- LaRhP (P-6m2): r2SCAN length of lattice vector a 4.127 Å, c-axis lattice parameter 4.215 Å, crystal density 7.287 g/cm³, average nearest-neighbor distance 2.649 Å
- Li₂GaBS₄ (No. 82): r2SCAN length of lattice vector a 5.475 Å, c-axis lattice parameter 9.297 Å, crystal density 2.654 g/cm³, average nearest-neighbor distance 2.107 Å
- rubidium yttrium telluride RbYTe₂ (No. 194): r2SCAN length of lattice vector a 4.514 Å, c-axis lattice parameter 17.06 Å, crystal density 4.738 g/cm³, average nearest-neighbor distance 3.249 Å [measured: a = 4.43, c = 17.29 Å]
- tin silicide SnSi₂ (No. 156): r2SCAN length of lattice vector a 4.116 Å, c-axis lattice parameter 10.11 Å, crystal density 3.916 g/cm³, average nearest-neighbor distance 2.471 Å, shortest Sn nearest-neighbour distance 2.552 Å, maximum distance from Sn to its first-shell neighbors 2.609 Å
- magnesium molybdenum oxide MgMo₂O₄ (No. 227), 12 GPa: r2SCAN length of lattice vector a 8.382 Å, crystal density 6.321 g/cm³, average nearest-neighbor distance 1.903 Å, shortest Mo nearest-neighbour distance 2.087 Å, maximum distance from Mo to its first-shell neighbors 2.087 Å, change in cell volume -4.878 %
- aluminum selenide Al₂Se₅ (No. 12), ε_[010] = -1%, uniaxial: r²SCAN+D3(BJ) length of lattice vector a 12.78 Å, b-axis length 3.737 Å, c-axis lattice parameter 9.056 Å, crystal density 4.295 g/cm³, average nearest-neighbor distance 2.408 Å, shortest Se nearest-neighbour distance 2.334 Å
- Zn2GaAl (C2/m), at 8 GPa: r2SCAN length of lattice vector a 9.039 Å, b-axis length 2.735 Å, c-axis lattice parameter 4.693 Å, crystal density 6.608 g/cm³, average nearest-neighbor distance 2.698 Å, shortest Al nearest-neighbour distance 2.708 Å
- rubidium gold bromide Rb₂AuBr (No. 123): HSE06 length of lattice vector a 4.173 Å, c-axis lattice parameter 8.441 Å, crystal density 5.060 g/cm³, average nearest-neighbor distance 3.612 Å
- MgCd₄S₂Se₃ (No. 44), ε_biax = -1.5% in the (001) plane: r2SCAN length of lattice vector a 4.175 Å, b-axis length 4.183 Å, c-axis lattice parameter 30.48 Å, crystal density 4.834 g/cm³, average nearest-neighbor distance 2.562 Å, shortest Cd nearest-neighbour distance 2.549 Å
- Ba₄Zn₂As₃P (No. 8): HSE06 length of lattice vector a 15.00 Å, b-axis length 6.542 Å, c-axis lattice parameter 6.894 Å, crystal density 5.140 g/cm³, average nearest-neighbor distance 2.831 Å, cell angle beta (conventional cell) 116.7 °
- intermetallic YAu₄Sn (No. 191): r2SCAN length of lattice vector a 4.766 Å, c-axis lattice parameter 6.324 Å, crystal density 13.29 g/cm³, average nearest-neighbor distance 2.888 Å
- MnCoPtNi (Pmmm), -1.5% biaxial strain in the (001) plane: r2SCAN length of lattice vector a 3.715 Å, b-axis length 3.686 Å, c-axis lattice parameter 3.709 Å, crystal density 12.02 g/cm³, average nearest-neighbor distance 2.615 Å, shortest Co nearest-neighbour distance 2.615 Å
- In₂Al₃As₃P₂ (No. 160), 3 GPa: r2SCAN length of lattice vector a 4.029 Å, c-axis lattice parameter 49.28 Å, crystal density 4.295 g/cm³, average nearest-neighbor distance 2.408 Å, shortest Al nearest-neighbour distance 2.330 Å, maximum distance from Al to its first-shell neighbors 2.453 Å
- ordered Cd₀.₇₅Hg₀.₂₅S (No. 156): r2SCAN length of lattice vector a 4.173 Å, c-axis lattice parameter 13.56 Å, crystal density 5.409 g/cm³, average nearest-neighbor distance 2.548 Å
- intermetallic TiTa₂Ru (No. 216), 9 GPa: r2SCAN length of lattice vector a 6.288 Å, crystal density 13.65 g/cm³, average nearest-neighbor distance 2.723 Å, average distance from the Ta site to its 8 nearest neighbors 2.723 Å
- MgHg2ZnS4 (I-42m): HSE06 length of lattice vector a 5.740 Å, c-axis lattice parameter 11.41 Å, crystal density 5.469 g/cm³, average nearest-neighbor distance 2.423 Å, average bond length from S to its 4 closest atoms 2.483 Å